First-principles data

We ran r²SCAN on Mg2SiO4 in #227 and found that its G is 129 GPa and its Young's modulus (Y) is 316 GPa. In the lab, it shows a shear modulus of 119 GPa (ringwoodite). In the lab, Mg2SiO4 (Pnma) shows a Young's modulus of 198 GPa (296 K, from the bulk modulus and Poisson's ratio measured by Chung).